rhombohedral AlGaNSb (R3m, rhombohedral) (at 2 GPa) was studied in PBE+D4, where its volume equals 17.5 Å³ per atom.

Mg3Cd2O5 (I4/mmm) (+1.2% biaxial strain in the (100) plane) was studied in vdW-DF-cx, where its electron effective mass equals 0.21 electron masses.

Within LDA, hexagonal SiC (P63/mmc, hexagonal) is found to have a volume of 14.0 Å³ per atom. In experiments on SiC (R3m), the volume is 10.33 Å³/atom (diffraction).

tetragonal NbScCa2O6 (P4/mmm, tetragonal) was studied in SevenNet-l3i5 (machine-learned potential), where its volume equals 13.3 Å³ per atom.

hexagonal WN (P63/mmc, hexagonal) was studied in PBE, where its formation energy equals -0.19 eV per atom. In the lab, WN (phase not stated) shows a formation enthalpy of -24 kJ/mol, or -0.124 eV/atom.

hexagonal Al5Co3Rh2 (P-6m2, hexagonal) was studied in PET-OMat-S (machine-learned potential), where its bulk modulus equals 107 GPa.

Within PBE, goethite (HFeO2) (Pnma, orthorhombic) (ε_biax = -0.75% in the (001) plane) (remark: not the ground state; doubtful) is found to have a magnetic moment of 0.99 μB per atom.

orthorhombic AlGa2As3 (Imm2, orthorhombic) (ε_biax = +2% in the (001) plane) was studied in SevenNet-l3i5 (machine-learned potential), where its volume equals 24.2 Å³ per atom.

rhombohedral ordered ZnSn0.5Si0.5O3 (R3, rhombohedral) was studied in PBE+U, where its volume equals 10.3 Å³ per atom.

Within PET-MAD-S 1.6 (machine-learned potential), hexagonal-diamond Ge (ε_biax = +2.4% in the (0001) plane) is found to have a volume of 24.0 Å³ per atom. In experiments on unstrained Ge (Fd-3m), the volume is 22.63 Å³/atom (diffraction).

Within PBE, a two-dimensional crystal of V3GeSe8 (under an in-plane biaxial strain of +1.2%) is found to have a largest spin moment on one atom of 0.880 μB, an energy relative to the unstrained cell of 2.164 meV/atom and a mean in-plane stress, positive in tension of 0.846 N/m.

Within PBE, CdMnO2 (R-3m) (+2.25% biaxial strain in the (0001) plane, other dimensions held) (remark: not the ground state; doubtful) is found to have a density of states within about 0.2 eV of the Fermi level of 0.149 states/eV per atom and a spin polarisation near the Fermi level of 84.77 %.

orthorhombic Co2BeO3 (Imm2, orthorhombic) (biaxially strained by -3% in the (001) plane, cell otherwise fixed) was studied in PBE, where its computed band gap equals 0.16 eV.

Within LDA (VWN), cubic ordered Zn0.25Cd0.75Se (P-43m, cubic) is found to have a computed smallest direct gap of 0.469 eV.

Within vdW-DF-cx, tetragonal Al8Mn4Zr (I4/mmm, tetragonal) (at 2 GPa) is found to have a volume of 13.9 Å³ per atom.

Within PBE, orthorhombic ordered AlP0.875As0.125 (Pmm2, orthorhombic) (-1% axial strain in the [010] direction) is found to have a lattice constant a of 3.915 Å, a lattice constant b of 7.751 Å, a lattice constant c of 11.11 Å, a density of 2.501 g/cm³, a mean distance to the nearest neighbour of 2.381 Å and a shortest distance from P to its first shell of neighbours of 2.374 Å.

trigonal ordered VSe0.25Te1.75 (P3m1, trigonal) (lattice parameters set to Mo4SeTe7 values) was studied in rev-vdW-DF2, where its magnetic moment equals 0.29 μB per atom.

rhombohedral NbHfO4 (R-3m, rhombohedral) (biaxially strained by -3% in the (0001) plane, cell otherwise fixed) was studied in PBEsol, where its mean distance to the nearest neighbour equals 2.105 Å, its shortest distance from O to its first shell of neighbours equals 2.099 Å and its longest distance from O to its first shell of neighbours equals 2.166 Å.

Re4S4SeTe3 (Pm) was studied in PET-MAD-S 1.6 (machine-learned potential) (remark: doubtful: it includes the strain energy of another functional's geometry), where its formation energy equals -0.19 eV per atom.

Within HSE06@PBE, a sheet of GeSe (+0.8% biaxial strain in its plane) is found to have an ionization energy of 4.54 eV.

Within LDA, Fe3Ni5 (Pmm2) (-1% biaxial strain in the (001) plane) is found to have a density of states within about 0.2 eV of the Fermi level of 1.016 states/eV per atom, a spin polarisation near the Fermi level of -61.60 % and a largest spin moment on one atom of 2.563 μB.

Within PET-OMat-S (machine-learned potential), rhombohedral CdPbTe2 (R3m, rhombohedral) (remark: without LO-TO splitting) is found to have a highest zone-center phonon of 135 cm⁻¹.

monoclinic Si2CGe (Cm, monoclinic) was studied in PBE+D3(BJ), where its density of states within about 0.4 eV of the Fermi level equals 0.156 states/eV per atom.

Within PBE, a two-dimensional crystal of GeTe is found to have an electron affinity of 4.15 eV.

A two-dimensional crystal of SnSe (lattice parameters set to GeSe values) was studied in PBE, where its computed smallest direct gap equals 1.187 eV.

Within PBE, cubic In3Tl4Co3 (Im-3m, cubic) is found to have a lattice constant a of 9.600 Å.

Within PBEsol, FeCoMn2 (Fm-3m) (on the lattice of FeCoPd2) is found to have a largest spin moment on one atom of 2.964 μB.

A two-dimensional crystal of HfSe2 (uniaxial ΔL/L0 = +0.8% along the in-plane direction orthogonal to a shortest lattice vector) was studied in LDA, where its lowest optical phonon at the zone centre (negative if imaginary) equals 95.26 cm⁻¹.

Sc4AlN5 (C2/m) was studied in PET-OMAD-S (machine-learned potential), where its bulk modulus equals 209 GPa.

Within r²SCAN, tetragonal RuHfSr2O6 (I4/m, tetragonal) is found to have a density of 7.111 g/cm³, a mean distance to the nearest neighbour of 2.124 Å, a lattice constant a of 5.643 Å, a lattice constant c of 8.078 Å and a mean distance from the Hf site to its 6 nearest neighbours of 2.048 Å.

Co3O4 (Fd-3m) (-0.75% biaxial strain in the (111) plane) was studied in PBEsol (remark: not the ground state), where its lattice constant a equals 7.962 Å, its density equals 6.339 g/cm³, its mean distance to the nearest neighbour equals 1.893 Å, its shortest distance from Co to its first shell of neighbours equals 1.891 Å, its longest distance from Co to its first shell of neighbours equals 1.900 Å and its strain normal to the (111) plane equals 0.754 %. Experimentally, unstrained Co3O4 (cubic spinel, Fd-3m) has a = 8.084 Å (powder XRD). Experimentally, unstrained Co3O4 (cubic, Fd-3m) has a density of 6.07 g/cm³ (298 K).

Within PBEsol, stannite-type SnMnCu2Se4 ([001]–[100] shear strain: +1.8%) is found to have a mean distance to the nearest neighbour of 2.424 Å, a shortest distance from Sn to its first shell of neighbours of 2.603 Å and a longest distance from Sn to its first shell of neighbours of 2.611 Å.